Benchmark for K2ThTe3O12 (Pnma)

Volume: calculated: DFT (r2SCAN) 14.68 Å³/atom | expt.: 14.57 Å³/atom (293 K, diffraction)